crystal; space group; case; functional; remark; ω_max(Γ) [cm-1]; experiment
BeO; Pm-3n; at 10 GPa; PBEsol; without LO-TO splitting; 1087; BeO (bromellite, P63mc) at ambient pressure: highest zone-centre phonon = 1097 cm⁻¹ (Raman)
WO3; Pbcn; -1% uniaxial strain along [100]; HSE06; without LO-TO splitting; 1112; -
ordered Hf0.25Zr0.25Ti0.5S2; P3m1; -2% uniaxial strain along [11-20]; rVV10; without LO-TO splitting; 360; -
marcasite-type iron diselenide; -; +1% biaxial strain in the (010) plane; PBEsol; without LO-TO splitting; 316; -
NiAs-type IrSn; P63/mmc; -; r2SCAN; without LO-TO splitting; 172; -
cupric oxide; P4_2/mmc; -; r2SCAN; without LO-TO splitting; 537; CuO (monoclinic tenorite, C2/c): highest zone-centre phonon = 633.5 cm⁻¹ (powder, in situ Raman)
Rh3NiGa2 intermetallic; P-3m1; -; HISS; without LO-TO splitting; 255; -
Ti2CSi MAX phase; -; -; PET-OMAD-S (machine-learned potential); without LO-TO splitting; 649; -
Li2BaSe2 (lithium barium selenide); P-3m1; -; PBEsol+D3(BJ); without LO-TO splitting; 380; -
ordered AlP0.2As0.8; I-4; -; GFN1-xTB (tight binding); without LO-TO splitting; 400; -
BaMg3O4 (barium magnesium oxide); Cmmm; -; BEEF-vdW; without LO-TO splitting; 560; -
IrRhZnAl intermetallic; F-43m; -; LDA; without LO-TO splitting; 328; -
K2HgPbO4; P2/m; -; HSE06; without LO-TO splitting; 484; -
MgAl2Te4 (magnesium aluminum telluride); I-4; -; N12; without LO-TO splitting; 331; -
TiAl3-type Pd3In; I4/mmm; +2% biaxial strain in the (110) plane; PBEsol; without LO-TO splitting; 196; -
Mo2GaC MAX phase; -; +2% uniaxial strain along [1-100], other dimensions held; PET-OMat-S (machine-learned potential); without LO-TO splitting; 575; -
K2PbSb2; Ibam; -; PET-OMat-S (machine-learned potential); without LO-TO splitting; 138; -
Sn2TiS3Se3; P3m1; at 0.5 GPa; r2SCAN+rVV10; without LO-TO splitting; 348; -
cobalt phosphoselenide; P2_13; -; HSE06; without LO-TO splitting; 428; -
CsLaSeTe; R3m; -; r2SCAN; without LO-TO splitting; 151; -
silver(II) sulfate; P-1; -; PBEsol; without LO-TO splitting; 1072; AgSO4 (beta, monoclinic CuSO4-related, P21/c): highest zone-centre phonon = 1184 cm⁻¹ (powder, Raman spectroscopy)
silicon carbide; P3m1; -; LDA; without LO-TO splitting; 932; SiC (3-layer polytype, F-43m): highest zone-centre phonon = 795 cm⁻¹ (Raman)
Mg3Cd3Se2Te4; P3m1; -1% biaxial strain in the (0001) plane; r2SCAN; without LO-TO splitting; 306; -
LuRuIrGa2 intermetallic; I-4m2; -; PBEsol; without LO-TO splitting; 281; -